Calculated properties

[r2SCAN] BaGd2O5Zn (#62): calculated band gap = 3.48 eV
[HSEsol] zircon-type O4VYb: lattice constant a = 6.993 Å, lattice constant c = 6.170 Å [lab value: a = 7.034, c = 6.243 Å (tetragonal)]
[vdW-DF3-opt2] stannite Cu2GeSe4Zn (#121): calculated band gap = 0.00 eV [lab value: Cu2GeSe4Zn (phase not stated): band gap 1.57 eV (300 K, direct, average or recommended value)]
[revPBE] AlB2-type B2Ti (#191): formation energy = -1.04 eV/atom [lab value: formation enthalpy -323.8 kJ/mol (298 K)]
[RPBE] RhAs3 (Im-3): lattice constant a = 8.620 Å [lab value: a = 8.443 Å (skutterudite, 298 K)]
[BEEF-vdW] titanite-type CaSi2O5 (C2/c): lattice constant a = 6.437 Å, lattice constant b = 8.477 Å, lattice constant c = 6.621 Å, cell angle β = 113.44 degrees [lab value: a = 6.342 Å (single crystal, single-crystal X-ray diffraction at room pressure, on the paper's own axes)]
[BLYP] NaCl-type HK: formation energy = -0.27 eV/atom [lab value: formation enthalpy -57.7 kJ/mol (powder, tabulated standard enthalpy of formation)]
[r2SCAN+rVV10] zinc-blende GaSb (F-43m): lattice constant a = 6.104 Å [lab value: a = 6.095 Å (diamond-like)]